DFT results

A Na dopant on a Zr site in monoclinic zirconium disilicide [C2/c, no. 15] (substituted fraction x = 1/10) was studied in r2SCAN+SOC (remark: doubtful: it includes the strain energy of another functional's geometry), where its substitutional energy equals 3.52 eV.
Lu substituting for Sn (3-fold site) in Sn3O4 [P21/c] (1 in 12) was studied in r2SCAN+D3(BJ)-ATM, where its computed max. energy gap near EF equals 1.351 eV and its computed E_LUMO − E_HOMO equals 0.000 eV. In the lab, Sn3O4 (P21/c) shows a band gap of 2.61 eV (nanostructure, diffuse reflectance).
A P dopant on an As site (next to 4 Al) in hexagonal GaAl2As3 [P63mc, no. 186] (substituted fraction x = 1/24) was studied in r²SCAN, where its computed max. energy gap near EF equals 1.504 eV and its computed E_LUMO − E_HOMO equals 1.504 eV.
Within HSE, tetragonal TiPt3 (100) [I4/mmm, no. 139] (slab thickness = 3.9 Å) is found to have a density of electronic states g(E) within roughly 0.2 eV on either side of the Fermi level of 0.361 states/eV per atom.
hexagonal RbK2Bi (11-20) [P-6m2, no. 187] (slab thickness = 9.3 Å) was studied in WC (remark: doubtful: it includes the strain energy of another functional's geometry), where its surface energy per unit area equals 0.32 J/m2.
orthorhombic TiV2C [Cmcm, no. 63] was studied in SevenNet-0 (machine-learned potential), where its polycrystalline shear modulus in the Voigt-Reuss-Hill approximation equals 69.83 GPa, its VRH Young's modulus equals 187.8 GPa, its isotropic Poisson ratio (VRH) equals 0.345, its speed of sound (longitudinal, polycrystalline) equals 7.122 km/s, its transverse sound velocity vt of the polycrystalline aggregate equals 3.466 km/s and its elastic Debye temperature θD equals 512.9 K.
The (001) surface of Pb5Se4Te [I4/mmm] (15.4 Å film) was studied in GGA-PBEsol, where its valence band maximum below the vacuum level equals 4.33 eV.
Within r²SCAN, the (10-11) surface of IrPt2Sn4 [R-3m] (10.9 Å film) is found to have an electron work function of 4.38 eV.
The (001) surface of Hf2N [Pnnm] (6.4 Å film) was studied in LDA+SOC, where its electron work function equals 3.59 eV.
Within SCAN+rVV10, trigonal InGaGe2Te6 [P312, no. 149] is found to have a heat of formation of -0.14 eV atom⁻¹.
Within WC, monoclinic Zr6B2CS3 (100) [C2/m, no. 12] (slab thickness = 22.5 Å) is found to have a density of electronic states g(E) within roughly 0.2 eV on either side of the Fermi level of 0.342 states/eV per atom.
monoclinic RbKI2O6 [Pm, no. 6] was studied in HSE, where its a equals 4.518 Å, its length of lattice vector b equals 6.377 Å and its c lattice constant equals 6.490 Å.
monoclinic Ga2V2O7 (010) [C2/m, no. 12] (slab thickness = 12.8 Å) was studied in GGA-PBEsol, where its highest spin moment of any atom equals 0.770 Bohr magnetons.
Within GGA-PBEsol, tetragonal BeAg2SiSe4 [I-4, no. 82] is found to have a polycrystalline shear modulus in the Voigt-Reuss-Hill approximation of 20.10 GPa, a VRH Young's modulus of 54.74 GPa, a second-order elastic constant C11 of 91.07 GPa and a second-order elastic constant C12 of 58.44 GPa.
Within HSE, tetragonal Rh5Ni4 (001) [I4/mmm, no. 139] (slab thickness = 7.3 Å) is found to have a computed band gap of 0.00 eV.
A neutral Ti antisite on the Te site (next to 3 Hf) in a sheet of Hf2TiTe6 (27-atom host supercell) was studied in SOGGA, where its density of electronic states g(E) within roughly 0.4 eV on either side of the Fermi level equals 0.662 states/eV per atom.